When LiAgB2 in R3m, no. 160 is calculated with isotropic Eliashberg theory in PBEsol, the superconducting T_c within the isotropic approximation to Eliashberg theory is 13.8 K.
We ran isotropic Eliashberg theory in PBEsol on HfOs in Pm-3m and found that its superconducting T_c within the isotropic approximation to Eliashberg theory is 0.0 K.
We ran isotropic Eliashberg theory in PBEsol on La2Ni2In in Cmmm, no. 65 and found that its superconducting T_c within the isotropic approximation to Eliashberg theory is 1.1 K. As measured, La2Ni2In (P4/mbm) has a superconducting temperature of 0.89 K (on a single crystal).
We ran isotropic Eliashberg theory in PBEsol on B1 yttrium monoselenide and found that its superconducting T_c within the isotropic approximation to Eliashberg theory is 3.9 K. When it is measured, the superconducting temperature is 4 K (single crystal).
When Y3InO in Pm-3m, no. 221 is calculated with isotropic Eliashberg theory in PBEsol, the superconducting T_c within the isotropic approximation to Eliashberg theory is 0.0 K.
When Nb2CS MAX phase is calculated with isotropic Eliashberg theory in PBEsol, the superconducting T_c within the isotropic approximation to Eliashberg theory is 5.0 K. In the lab, it shows a superconducting temperature of 5 K (MAX phase).
When LaRhP in P-6m2, no. 187 is calculated with isotropic Eliashberg theory in PBEsol, the superconducting T_c within the isotropic approximation to Eliashberg theory is 10.8 K. As measured, LaRhP (I41md) has a superconducting temperature of 2.5 K.
We ran isotropic Eliashberg theory in PBEsol on LaAlBr in P-3m1, no. 164 and found that its superconducting T_c within the isotropic approximation to Eliashberg theory is 0.0 K.
When LiZr2TcIn2 in P4/mmm, no. 123 is calculated with isotropic Eliashberg theory in PBEsol, the superconducting T_c within the isotropic approximation to Eliashberg theory is 5.4 K.
When Ti3C2N in P63/mmc, no. 194 is calculated with isotropic Eliashberg theory in PBEsol, the superconducting T_c within the isotropic approximation to Eliashberg theory is 0.6 K.
We ran isotropic Eliashberg theory in PBEsol on ZrGeSb in P4/nmm, no. 129 and found that its superconducting T_c within the isotropic approximation to Eliashberg theory is 0.0 K.
When C15 LaPt2 is calculated with isotropic Eliashberg theory in r2SCAN, the superconducting T_c within the isotropic approximation to Eliashberg theory is 0.0 K. Experiment gives LaPt2 (Fd-3m) a superconducting temperature of 0.46 K.